First-principles data

Li2YScS4 [P2/m], on the lattice of Li2YScSe4; DFT-PBEsol; average nearest-neighbor distance 2.703 Å; average of the 6 shortest interatomic distances from the S site 2.765 Å
Ge2S3H2 [R-3], at 3 GPa; RS-DDH; theoretical smallest direct gap 3.677 eV
CdS [R-3m]; rev-vdW-DF2; me* 0.10 mₑ [lab value: CdS (phase not stated): electron mass = 0.21 m_e (averaged effective mass)]
CuO [P4_2/mmc]; optB86b-vdW; V/N 10.9 Å3/atom [lab value: CuO (C2/c): volume = 10.13 Å³/atom (diffraction)]
V4IrNi3 [R-3m], at 1.5 GPa; DFT (r2SCAN) (remark: doubtful); theoretical band-gap energy 0.00 eV
LaGaB2O6 [R-3]; DFT (r2SCAN); incompressibility 162 GPa
Ti5Ni4Al [P4/mmm]; r2SCAN+rVV10; DOS within ~0.2 eV of EF 1.095 states/eV per atom
Ru6Co6CuNi3 [Fmm2]; DFT-PBEsol; theoretical band-gap energy 0.00 eV